When C6H6S6 in P21/c (+2.4% uniaxial strain along [010]) is calculated with PET-OMat-S+D3(BJ) (machine-learned potential), the cell volume per atom is 13.0 A^3/atom. As measured, unstrained C6H6S6 (P21/c) has a volume of 14.51 Å³/atom (293 K, diffraction).
We ran rev-vdW-DF2 on Re3S3Se2Te in Cm and found that its cell volume per atom is 19.9 A^3/atom.
When monoclinic HfS3SeZr in Pm is calculated with r2SCAN+rVV10 (remark: doubtful: it includes the strain energy of another functional's geometry), the E_form is -1.79 eV/atom.
When cubic Xe in Im-3m is calculated with SCAN+rVV10, the cell volume per atom is 58.5 A^3/atom.
When triclinic C7H5NS5 in P-1 (-0.5% uniaxial strain along [100]) is calculated with r2SCAN+D3(BJ), the cell volume per atom is 13.7 A^3/atom.
When rhombohedral Cd3Mg2Se3Te2 in R3m is calculated with PET-OMat-S (machine-learned potential), the E_form is -0.76 eV/atom.
When cubic gold silicide Au3Si in Pm-3m is calculated with rev-vdW-DF2, the compression modulus is 130 GPa.
We ran LAK on orthorhombic scandium manganese boride ScMn2B6 in Immm (remark: doubtful: it includes the strain energy of another functional's geometry) and found that its E_form is -0.35 eV/atom.
When triclinic Mo4SSe6Te in P1 is calculated with r2SCAN+D3(BJ)-ATM (remark: doubtful: it includes the strain energy of another functional's geometry), the E_form is -0.62 eV/atom.
When triclinic C7H6N4Te3 in P-1 is calculated with rVV10, the lowest zone-centre optic mode frequency (negative when imaginary) is 27.06 cm-1.
When orthorhombic PS2Sc4Si in Cccm is calculated with DFT-PBEsol, the cell volume per atom is 18.1 A^3/atom.
We ran GAM on monoclinic H6N4NiO4 in C2/m (at 6 GPa) and found that its calculated band-gap energy is 1.23 eV.
We ran DFT-r2SCAN on trigonal ClCoO6Rb in P312 and found that its mass per unit volume is 3.812 g/cm3, its average nearest-neighbor distance is 1.823 Å, its a-axis lattice constant is 4.664 Å, its unit-cell parameter c is 6.379 Å and its mean bond length between the Cl site and its 6 nearest neighbours is 1.676 Å.
When hexagonal zirconium gallium phosphide Zr6GaP2 in P-62m (+1.5% biaxial strain in the (0001) plane) is calculated with DFT-HSE06, the calculated band-gap energy is 0.00 eV.
We ran DFT-PBEsol on tetragonal copper nickel antimonide CuNi5Sb2 in I4/mmm and found that its E_form is -0.13 eV/atom.
When orthorhombic Ag2S3Si in Cmc2_1 is calculated with PET-MAD-S 1.6 (machine-learned potential), the E_form is -0.48 eV/atom.